Benchmark for Ti2CCl2 (P-3m1)

Lattice constant c. Calculations give 8.63 Å with rVV10. Experiment gives 8.697 Å (powder XRD).

Lattice constant a. Calculations give 3.247 Å with rVV10. Measurements give 3.228 Å (powder XRD).